Calculated properties

compound & symmetry & system & method & remark & result & observed \\
\hline
YBe[BO3(OH)](OH) & P21 & - & r²SCAN+rVV10 & - & bulk modulus 145 GPa & - \\
TlSbO3 & R-3 & - & r²SCAN & - & formation energy -1.40 eV per atom & - \\
Nb1 Si2 Zr1 & Pmn21 & - & r²SCAN & - & formation energy -0.78 eV per atom & - \\
Ir9 Mn1 Mo2 & R-3m & - & r²SCAN+rVV10 & - & highest magnetic moment on any atom 3.54 Bohr magnetons; magnetic polarization J 0.22 T; Fermi-level spin polarization magnitude 29 %; E(lowest non-FM order) − E(FM) 5 meV per magnetic atom & - \\
CrVO4-type InVO4 & - & gap: HSE06, wavelength: 589, thickness: 500 & r²SCAN+rVV10 with independent particles and HSE06's gap, at long wavelengths & - & long-wavelength refractive index (IPA) 2.01; static birefringence Δn (IPA) 0.092 & - \\
Al1 Ir1 Mn3 & P212121 & (102) face & r²SCAN & - & workfunction 3.94 eV & - \\
Hf1 Mn1 Zn2 & Fm-3m & - & r²SCAN & - & ρ_calc 9.59 g/cm^3; decomposition energy (negative if stable) 72 meV per atom; crystal binding energy relative to isolated atoms 3.29 eV per atom; Fermi-level density of states 0.49 per eV per atom & - \\
Fe3 Ge1 Te2 & P63/mmc & - & r²SCAN with spin-orbit coupling, self-consistent & - & K (self-consistent r2SCAN+SOC) 0.21 MJ/m³; magnetocrystalline anisotropy energy (MAE) per magnetic atom from self-consistent r²SCAN calculations 0.050 meV & - \\
Fe1 Ge1 Sn2 & Cmcm & - & r²SCAN & - & ρ_calc 6.07 g/cm^3; decomposition energy (negative if stable) 96 meV per atom; crystal binding energy relative to isolated atoms 3.70 eV per atom; Fermi-level density of states 0.23 per eV per atom & - \\
B1 S1 Ti2 & P63/mmc & (20-21) face & GGA-PBEsol & - & surface energy 2.07 J m⁻² & - \\
NbVFeAl5 & I4mm & - & r²SCAN & the magnetic order is undecided & net magnetization 0.38 μ_B/atom & - \\
AuGaHfO3 & R-3m & - & r²SCAN & - & cell volume per atom 14.1 Å3/atom & - \\
Cu1 Gd3 O6 & P-1 & - & r²SCAN+U & - & formation energy -3.02 eV per atom & - \\
K2AgCuF6 & P21/c & - & r²SCAN+U+rVV10 & - & cell volume per atom 14.4 Å3/atom & - \\
Al1 Na2 Ni1 O4 & Imma & (110) face & r²SCAN & - & ionization potential (IP) 4.29 eV & - \\
Mn1 P2 S1 Zr1 & Pmmn & - & r²SCAN+rVV10 & - & highest magnetic moment on any atom 3.82 Bohr magnetons; magnetic polarization J 0.00 T; Fermi-level spin polarization magnitude 0.00 %; E(lowest non-FM order) − E(FM) -163 meV per magnetic atom & - \\
Tc2ZnSi3 & Amm2 & - & r²SCAN & - & calculated E_gap 0.22 eV & - \\
Ag1 Sb1 Te1 & P2/c & (011) face & r²SCAN+rVV10 & - & workfunction 4.74 eV & - \\
Co1 H1 Li1 O5 P1 & P-1 & - & r²SCAN+U & - & shear modulus 81 GPa; Young's modulus of elasticity 197 GPa & - \\
LaThCo4B4 & F222 & (010) surface, no spin & r²SCAN & - & surface energy 1.87 J m⁻² & - \\
ordered Mg0.5Zn2.5Os & Amm2 & - & r²SCAN & - & formation energy 0.10 eV per atom & - \\
As2 B1 Ga1 & I-42d & - & r²SCAN & - & shear modulus 78 GPa; Young's modulus of elasticity 185 GPa & - \\
H1 Li2 Mo4 N3 O5 & C2/m & - & r²SCANh & - & formation energy -1.46 eV per atom & - \\
Al4 N5 Y1 & Pca21 & - & r²SCAN+rVV10 & - & formation energy -1.71 eV per atom & - \\
Co1 Pd8 Sc2 Ti1 & P4/mmm & - & r²SCAN & - & shear modulus 76 GPa; Young's modulus of elasticity 199 GPa & - \\
Ba2SmMgN3 & P21/m & - & r²SCAN & - & cell volume per atom 22.0 Å3/atom & - \\
Au2 Ba1 Nb1 S4 & I4/mmm & - & r²SCAN & - & net magnetization 0.00 μ_B/atom & - \\
rock-salt SrO & Fm-3m & - & r²SCAN & - & cell volume per atom 17.2 Å3/atom & volume = 17.19 Å³/atom (298 K, diffraction) \\
S3 Sc2 & R-3c & - & r²SCAN & - & formation energy -2.16 eV per atom & S3 Sc2 (Fddd): formation enthalpy = -1171.5 kJ/mol, or -2.4284 eV/atom (298 K) \\
Au2 Ba2 Bi1 Cs1 & P-3m1 & - & r²SCAN+rVV10 & - & ρ_calc 7.97 g/cm^3; decomposition energy (negative if stable) 105 meV per atom; crystal binding energy relative to isolated atoms 3.31 eV per atom; Fermi-level density of states 0.02 per eV per atom & - \\
Al6 Cu1 Fe2 Pd3 & P4/mmm & (001) face & r²SCAN & - & workfunction 4.49 eV & - \\
H1 Mg1 Si1 Y1 & Pnma & - & r²SCAN+rVV10 & - & formation energy -0.60 eV per atom & - \\